Simulation summary

Q: What does r2SCAN give for anti-ReO3 tricopper nitride (under uniaxial strain of +3% in the [111] direction, other dimensions fixed)?
A: The lowest zone-center optical phonon frequency (negative if imaginary) is 86.80 cm⁻¹.

Task: estimate the MACE-MPA-0 (machine-learned potential) result for Cu₂Ti (space group No. 63).
Answer: enthalpy of formation -0.11 eV atom⁻¹

Task: estimate the HSE06 result for CuVZr (space group No. 74) (constrained to the ZrVIr lattice) (remark: doubtful: the cells may be in different spin or electronic states, so their differences needn't come from the stated change).
Answer: DOS within ~0.2 eV of E_F 0.514 states/eV per atom

Q: What does r2SCAN give for Ba₃O₉Sc₂Zr (space group No. 164) ((112̄0) in-plane biaxial strain of +4.5%, no out-of-plane cell relaxation)?
A: The lowest zone-center optical phonon frequency (negative if imaginary) is 60.54 cm⁻¹.

Q: What does MS1 give for tantalum diphosphide (space group No. 191)?
A: The enthalpy of formation is 0.42 eV atom⁻¹.

Task: estimate the PET-OMat-S (machine-learned potential) result for AlHf₈Pb₃ (space group No. 89).
Answer: atomic volume 22.8 Å³/atom

Q: What does optB88-vdW give for scheelite lutetium vanadate (remark: doubtful: it includes the strain energy of another functional's geometry)?
A: The enthalpy of formation is -3.25 eV atom⁻¹.

Task: estimate the SevenNet-l3i5 (machine-learned potential) result for AlO₄Pt (space group No. 65).
Answer: enthalpy of formation -1.44 eV atom⁻¹

Task: estimate the r2SCAN result for MgOSrTe (space group No. 186).
Answer: enthalpy of formation -2.12 eV atom⁻¹

Task: estimate the r2SCAN result for Be₄HgS₅ (space group No. 160).
Answer: CBM effective mass 0.56 m₀

Q: What does PBEsol give for AsN₂SZr₄ (space group No. 187)?
A: The DOS within ~0.2 eV of E_F is 0.371 states/eV per atom, the G_H is 107.5 GPa, the Hill Young's modulus E_H is 270.6 GPa, the elastic stiffness coefficient c11 is 293.2 GPa, the elastic stiffness coefficient c12 is 112.6 GPa and the elastic stiffness coefficient c13 is 136.9 GPa.

Q: What does HSE06+BSE give for thorianite (thorium(IV) oxide) (under uniaxial strain of -2.25% in the [111] direction, other dimensions fixed) (remark: doubtful)?
A: The binding energy E_b of the lowest-energy direct exciton is 0.501 eV and the n(589 nm) with excitonic effects is 2.189.
Measurements on unstrained ThO2 (Fm-3m) find a refractive index of 2.2 (visible spectrum).

Q: What does AM05 give for rock-salt titanium(III) nitride (space group No. 225) (strained +2.4% in shear between [001] and [110])?
A: The DOS within ~0.2 eV of E_F is 0.402 states/eV per atom, the mean magnitude of the group velocity on the Fermi surface is 7.242 10⁵ m/s, the direction-averaged Drude plasma frequency is 7.873 eV, the product of resistivity and electron mean free path, averaged over directions is 5.945 10⁻¹⁶ Ω m², the strain energy is 2.911 meV per atom and the shear stress τ is 4.074 GPa.
In the lab, unstrained TiN (Fm-3m) shows a plasma energy of 7 eV.

Q: What does PBEsol give for AlCo₄Ta (space group No. 216)?
A: The Hill-averaged Poisson ratio is 0.317, the v_L (polycrystal) is 6.092 km/s, the aggregate shear-wave velocity V_S is 3.154 km/s and the θ_D from the mean sound velocity is 462.4 K.

Task: estimate the TPSS result for Al₃Ti₂W (space group No. 164).
Answer: DOS within ~0.2 eV of E_F 0.348 states/eV per atom

Q: What does HISS+SOC give for CdHgMg₂Se₄ (space group No. 82)?
A: The directionally averaged hole effective mass (harmonic mean) is 0.381 m₀, the G_H is 17.80 GPa, the Hill Young's modulus E_H is 48.03 GPa, the ω_max(Γ) of the simulation cell is 293.6 cm⁻¹, the enthalpy of mixing ΔH_mix from the I4̄2d end members MgHgSe₂ and MgCdSe₂ is 0.310 meV per atom and the Hill-averaged Poisson ratio is 0.349.

Task: estimate the HSE06 result for CMoW (space group No. 164).
Answer: enthalpy of formation -0.03 eV atom⁻¹

Task: estimate the MACE-MPA-0 (machine-learned potential) result for Ca₂HfSb₄Ta (space group No. 10).
Answer: G_H 29.87 GPa, Hill Young's modulus E_H 75.98 GPa, Hill-averaged Poisson ratio 0.272, v_L (polycrystal) 3.659 km/s, aggregate shear-wave velocity V_S 2.049 km/s and θ_D from the mean sound velocity 226.2 K

Task: estimate the LDA result for rock-salt cadmium monosulfide (+1% (110) biaxial strain).
Answer: atomic volume 19.7 Å³/atom
In experiments on unstrained CdS (F-43m), the volume is 24.81 Å³/atom (diffraction).

Task: estimate the MN15-L result for BiBr₆CsNa₂ (space group No. 146) (+2.4% (0001) biaxial strain).
Answer: calculated VBM–CBM gap 3.84 eV

Task: estimate the PET-MAD-S 1.6 (machine-learned potential) result for AgMgP (space group No. 129).
Answer: G_H 35.46 GPa, Hill Young's modulus E_H 93.17 GPa, elastic stiffness coefficient c11 136.0 GPa, elastic stiffness coefficient c12 45.99 GPa, elastic stiffness coefficient c13 64.89 GPa and elastic stiffness coefficient c33 128.2 GPa

Task: estimate the EV93 result for AlAsInP (space group No. 156).
Answer: average high-frequency dielectric constant 8.879 and directionally averaged long-wavelength refractive index 2.980

Task: estimate the PET-OMat-S (machine-learned potential) result for Fe₆In₅Pb (space group No. 71).
Answer: G_H 35.32 GPa, Hill Young's modulus E_H 92.13 GPa, ω_max(Γ) of the simulation cell 252.7 cm⁻¹, enthalpy of mixing ΔH_mix from the P6/mmm end members FeIn and FePb -10.32 meV per atom, Hill-averaged Poisson ratio 0.304 and v_L (polycrystal) 3.876 km/s

Task: estimate the HSE06 result for Al₆TaTi (space group No. 123) (remark: doubtful: it includes the strain energy of another functional's geometry).
Answer: enthalpy of formation -0.42 eV atom⁻¹